NaPr2OsO6 (P21/c): calculated and measured properties

Volume. Calculations give 13.23 Å³/atom with r²SCAN. Experiment gives 13.06 Å³/atom (294 K, diffraction).